Simulation summary

crystal; symmetry; method; volume per atom [Å3/atom]; lab value
InSbSe4; P2/m, No. 10; r2SCAN+rVV10; 26.0; -
BaMnF6; R-3m; r2SCAN+U; 13.8; -
Nb2AlC MAX phase; P63/mmc; r2SCAN; 14.6; -
Mg4HgS5; R3m; r2SCAN; 23.3; -
ZnP4; P41212; r2SCAN; 18.3; -
PbBiO2Cl; Cmcm; r2SCAN; 19.7; volume = 19.49 Å³/atom (diffraction)
CuPdZr2F11; C2/m, No. 12; r2SCAN; 14.7; -
B20 PtAl; -; r2SCAN; 14.5; -
MnAsO4·H2O; C2/c, No. 15; r2SCAN+U; 10.7; volume = 9.94 Å³/atom (4 K, diffraction)
Sr3Ga3Ge2NbO14; P321, No. 150; r2SCAN; 13.6; -
BaCu4VO(PO4)4; P42_12, No. 90; r2SCAN+U; 12.2; volume = 12.12 Å³/atom (diffraction)
Ho(SeO3)F; P2_1/c, No. 14; r2SCAN; 13.2; -
dilithium peroxide; P-62m, No. 189; r2SCAN; 8.0; Li2O2 (P63/mmc): volume = 8.37 Å³/atom (diffraction)
ordered Sr0.5Ca0.5O; I4_1/amd, No. 141; r2SCAN; 15.5; -
MnSbO4; Cmmm; r2SCAN+U; 11.4; -
Mg3MoO6; R3, No. 146; r2SCAN; 10.5; -
Al9CrO12(BO3)2; P1, No. 1; r2SCAN+U; 11.1; -
Ba3Cu2Al2F16; P21; r2SCAN; 13.4; volume = 13.51 Å³/atom (diffraction)
Sc4TiN5; I4/mmm, No. 139; r2SCAN; 10.9; -
Cu3TaSe3S; R3m; r2SCAN; 22.2; -
yttrium(III) carbonate; I2_13, No. 199; r2SCAN; 13.6; -
BaCo2(PO4)2; P2_1/c, No. 14; r2SCAN+U; 14.4; volume = 14.37 Å³/atom (298 K, diffraction)
NaLa2(CO3)3F; P-6m2, No. 187; r2SCAN; 12.2; -
NaPr2OsO6; P2_1/c, No. 14; r2SCAN; 13.2; volume = 13.06 Å³/atom (294 K, diffraction)
Rb2Hg2PdBr8; C2/m; r2SCAN+rVV10; 31.1; volume = 31.24 Å³/atom (diffraction)
Ba3Bi2O8; R-3m, No. 166; r2SCAN; 18.6; -
K4SrU3O12; Im-3m, No. 229; r2SCAN; 16.5; volume = 16.23 Å³/atom (diffraction)
RbYO2; R-3m, No. 166; r2SCAN; 17.1; -
indium manganite; P6_3cm, No. 185; r2SCAN+U; 11.6; -
indium sulphide; Cmc2_1, No. 36; r2SCAN+rVV10; 23.8; In2S3 (R-3c): volume = 21.83 Å³/atom (diffraction)
Hg2CdTe3; Cc, No. 9; r2SCAN+rVV10; 34.7; -
K2RaSnTe4; I-42m, No. 121; r2SCAN+rVV10; 37.8; -